First-principles data

GGA-PBEsol predicts that C54-titanium disilicide (+3.6% (001) biaxial strain, out-of-plane dimension fixed) has a N(E) within ~0.2 eV of EF of 0.367 states/eV per atom, a strain energy Es of 36.13 meV per atom and an average in-plane stress (tensile positive) of 10.82 GPa. GGA-PBE gives L21 MnCo2Ti a N(E) within ~0.2 eV of EF of 0.487 states/eV per atom, an average Fermi velocity of 2.996 10⁵ m/s, a spin polarization P close to the Fermi level of 59.71 % and a largest local magnetic moment (spin contribution) of 3.114 Bohr magnetons. GFN1-xTB (tight binding) predicts that Ge2C3 (space group No. 160) has a N(E) within ~0.2 eV of EF of 0.138 states/eV per atom. GGA-PBEsol gives GaTiO3 (space group No. 161) a N(E) within ~0.2 eV of EF of 0.561 states/eV per atom, a spin polarization P close to the Fermi level of 96.52 % and a largest local magnetic moment (spin contribution) of 0.652 Bohr magnetons. GGA-PBEsol gives AgCuNi2 (space group No. 38) (remark: doubtful) a N(E) within ~0.2 eV of EF of 1.056 states/eV per atom and a spin polarization P close to the Fermi level of -23.99 %. DFT-LDA predicts that cubic niobium-tin (remark: doubtful: the average over energy may be far from the value at the Fermi level itself, and can even change the other way) has a N(E) within ~0.2 eV of EF of 1.491 states/eV per atom. PBE+D3(BJ) predicts that SbVSe4 (space group No. 187) has a N(E) within ~0.2 eV of EF of 0.413 states/eV per atom, a spin polarization P close to the Fermi level of -21.19 % and a largest local magnetic moment (spin contribution) of 0.943 Bohr magnetons. WC predicts that Ta2NbZrSi4 (space group No. 47) (6 GPa) has a N(E) within ~0.2 eV of EF of 0.454 states/eV per atom. DFT-LDA predicts that ReMoS4 (space group No. 8) (+2.4% [010] uniaxial strain) has a N(E) within ~0.2 eV of EF of 0.501 states/eV per atom. revPBE gives B2 ruthenium aluminide (space group No. 221) (4 GPa) a N(E) within ~0.2 eV of EF of 0.780 states/eV per atom and an average Fermi velocity of 5.633 10⁵ m/s. rSCAN gives Sc3BPb (space group Pm-3m) a N(E) within ~0.2 eV of EF of 0.222 states/eV per atom. LAK predicts that Mg3Pd2 (space group No. 164) has a N(E) within ~0.2 eV of EF of 0.364 states/eV per atom. GGA-PBE predicts that rhodium (Rh) has a N(E) within ~0.2 eV of EF of 1.401 states/eV per atom, an average Fermi velocity of 5.780 10⁵ m/s, an isotropically averaged Drude plasma energy of 9.833 eV and a (ρλ)_avg over directions of 3.294 10⁻¹⁶ Ω m². Measurements on it find a plasma energy of 5.19 eV (from infrared Drude fit, optical). Measurements on Rh (Fm-3m) find a product of resistivity and mean free path of 4.5 10⁻¹⁶ Ω m² (film, by Fuchs' model, Fuchs-Sondheimer fit of resistivity against thickness). RPBE predicts that SnAu2Ag (space group No. 216) (at the lattice parameters of AgPd2Sn) has a N(E) within ~0.2 eV of EF of 0.248 states/eV per atom and an average Fermi velocity of 10.05 10⁵ m/s. GGA-PBEsol gives W3V2 (space group No. 12) a N(E) within ~0.2 eV of EF of 0.634 states/eV per atom. GGA-PBEsol gives Al2Zr5C3 (space group No. 166) (biaxial ε∥ = +0.5%, (0001) plane) a N(E) within ~0.2 eV of EF of 0.286 states/eV per atom, a strain energy Es of 0.866 meV per atom and an average in-plane stress (tensile positive) of 1.679 GPa. MS2 predicts that SnGe (space group F-43m) (remark: doubtful) has a N(E) within ~0.2 eV of EF of 0.017 states/eV per atom. PW91 predicts that FeTiLa2O6 (space group No. 123) has a N(E) within ~0.2 eV of EF of 0.398 states/eV per atom, a spin polarization P close to the Fermi level of -61.25 % and a largest local magnetic moment (spin contribution) of 1.332 Bohr magnetons. r²SCAN predicts that ZrWSe2Te2 (space group No. 156) has a N(E) within ~0.2 eV of EF of 0.225 states/eV per atom. DFT-LDA gives ordered Zr0.5Ti0.5S1.5Se0.5 (space group No. 156) (+2% [11-20] uniaxial strain) a N(E) within ~0.2 eV of EF of 0.190 states/eV per atom. PW91 predicts that δ′-niobium nitride has a N(E) within ~0.2 eV of EF of 0.206 states/eV per atom and an average Fermi velocity of 4.474 10⁵ m/s. GGA-PBEsol gives CdSiN2 (space group No. 187) (at the lattice parameters of ZnSiN2) a N(E) within ~0.2 eV of EF of 0.421 states/eV per atom and an average Fermi velocity of 4.117 10⁵ m/s. GGA-PBEsol gives La2RuAlO6 (space group P4/mmm) a N(E) within ~0.2 eV of EF of 0.372 states/eV per atom and a largest local magnetic moment (spin contribution) of 0.000 Bohr magnetons. TPSS gives zirconium nitride (ZrN) (space group No. 225) (at the lattice parameters of NbN) a N(E) within ~0.2 eV of EF of 0.292 states/eV per atom.